Calculated properties

Compound; Space group; Case; Method; Remark; Volume [Å³ per atom]; experiment
CdAl2SeTe3; P1; -1.5% uniaxial strain along [010]; DFT (r2SCAN); -; 31.2; -
LaAu₂ZnAl; I4̄m2, #119; -; PET-OMat-S (machine-learned potential); -; 21.3; -
HfZrCo₂As₂; P4̄m2, #115; -; revPBE0; -; 16.1; -
K₂CN₂; C2/m, #12; -; DFT-PBEsol; -; 17.6; -
MgTiF₆; Fm3̄m, #225; -; TM; -; 14.2; -
Ti2Pt2Cu2InAl; P-4m2; -; rVV10; -; 15.7; -
SrAuIn; P1̄, #2; -; DFT-PBEsol; -; 26.0; -
Ba2LaRuO6; R-3; +1.5% biaxial strain in the (0001) plane; DFT-PBEsol; not the ground state; 15.5; unstrained Ba2LaRuO6 (P-1): volume = 15.59 Å³/atom (diffraction)
half-Heusler ScPtSb; -; (110)-plane biaxial strain: -2%; SCAN+rVV10; -; 20.3; -
Y5LuN6; C2/m; -; DFT (r2SCAN); -; 14.4; -
EuPtSn₂Si; I4mm, #107; -; LDA+U; -; 22.1; -
InGa4P2As3; R3m; -; DFT (r2SCAN); -; 22.8; -
Mg2ZnO3; I4/mmm; -0.8% uniaxial strain along [001]; AM05; -; 9.6; -
BaZnGa₂Si; I4̄m2, #119; -; DFT (r2SCAN); -; 21.5; -
Au₂Mn; C2/m, #12; -; BEEF-vdW; -; 17.5; -
Al3N2P; P3m1; -; hybrid DFT (HSE06); -; 13.2; -